First-principles data

| compound | symmetry | experiment | functional | result |
|---|---|---|---|---|
| tetragonal ordered AgCd0.5Mg0.5 | P4/mmm, #123 | - | DFT (PBE) | density 7.710 g/cm³; mean distance to the nearest neighbour 2.917 Å; lattice constant a 4.597 Å; lattice constant c 3.592 Å; mean distance from the Mg site to its 12 nearest neighbours 3.028 Å |
| cubic ordered Ga0.5Al0.5P | F-43m, #216 | - | DFT (PBEsol) | density 3.244 g/cm³; mean distance to the nearest neighbour 2.361 Å; lattice constant a 10.91 Å |
| orthorhombic intermetallic PdSn4 | Ccce, #68 | a = 6.441 Å (298 K, Bond X-ray diffractometry, on the paper's own axes) | DFT (PBE) | density 7.803 g/cm³; mean distance to the nearest neighbour 2.827 Å; lattice constant a 6.539 Å; lattice constant b 11.71 Å; lattice constant c 6.462 Å; mean distance from the Pd site to its 8 nearest neighbours 2.829 Å |
| CO2 | C2/c | CO2 (dry ice, Pa-3): density = 1560 kg/m³ | DFT (PBE) | density 3.065 g/cm³; mean distance to the nearest neighbour 1.380 Å; lattice constant a 7.211 Å; lattice constant b 3.936 Å; lattice constant c 7.326 Å; β of the conventional cell 113.4 ° |
| trigonal Pb2SnSe2Te | P-3m1, #164 | - | DFT (PBEsol) | density 7.742 g/cm³; mean distance to the nearest neighbour 3.051 Å; lattice constant a 4.358 Å; lattice constant c 10.68 Å; mean distance from the Pb site to its 6 nearest neighbours 3.125 Å |
| tetragonal MgPbSn2O6 (magnesium lead tin oxide) | P4/mmm, #123 | - | DFT (PBEsol) | density 7.164 g/cm³; mean distance to the nearest neighbour 2.169 Å; lattice constant a 4.032 Å; lattice constant c 8.054 Å; mean distance from the Mg site to its 12 nearest neighbours 2.803 Å |
| trigonal ordered Ge0.5Sn0.5S1.5Se0.5 | P3m1, #156 | - | rVV10 | density 4.440 g/cm³; mean distance to the nearest neighbour 2.581 Å; lattice constant a 3.669 Å; lattice constant c 11.76 Å; mean distance from the Ge site to its 6 nearest neighbours 2.571 Å |
| trigonal LaScO3 (lanthanum scandate) | P3m1, #156 | LaScO3 (perovskite, Pnma): density = 5.786 g/cm³ (from unit-cell volume) | DFT (PBEsol) | density 5.681 g/cm³; mean distance to the nearest neighbour 2.180 Å; lattice constant a 3.680 Å; lattice constant c 5.780 Å; mean distance from the La site to its 7 nearest neighbours 2.446 Å |